Computed values

In experiments on bulk GaP0.4As0.6 (alloy, F-43m), the band gap is 1.91 eV (300 K).
Q: What does DFT (PBEsol) give for ordered GaP<sub>0.4</sub>As<sub>0.6</sub> (100) (space group Imm2) (5.9-Å-thick slab)?
A: The calculated band gap is 0.19 eV.